Simulation summary

MgS2Sn (space group P4/nmm), under an applied pressure of 6 GPa by LDA (remark: doubtful: the gap is so narrow that the bands may be inverted) -> electron effective mass 0.35 electron masses
moissanite-6H (carborundum), P63mc starting geometry by PET-OMAD-S (machine-learned potential) -> volume 10.3 Å³ per atom; vs experiment: volume = 10.36 Å³/atom (6-layer polytype, diffraction)
WO3 (tungstia) (space group P1), -0.75% isotropic strain within the (001) plane by PBE -> energy relative to the unstrained cell 0.734 meV/atom, mean in-plane stress, positive in tension -0.832 GPa
ordered Mg0.5Zn0.5WO3 (space group R3) by PBEsol -> lowest optical phonon at the zone centre (negative if imaginary) -224.7 cm⁻¹
MgS3Zn2 (space group P3m1) by PBEsol -> volume 20.3 Å³ per atom
Pb2Se3Sn (space group P-3m1), under an applied pressure of 2 GPa by HSE06 -> calculated band gap 0.38 eV; vs experiment: Pb2Se3Sn (alloy, Fm-3m): band gap = 0.1 eV (film, doped, 2 K, infrared Landau-level magneto-spectroscopy)
CN4Ti5 (space group I4/m) by PBE -> lattice constant a 6.742 Å, lattice constant c 4.266 Å, density 5.266 g/cm³, mean distance to the nearest neighbour 2.113 Å
HgIn (space group R-3m), -2.25% isotropic strain within the (0001) plane by RPBE+D3 -> density of states within about 0.2 eV of the Fermi level 0.446 states/eV per atom, mean Fermi velocity 12.20 10⁵ m/s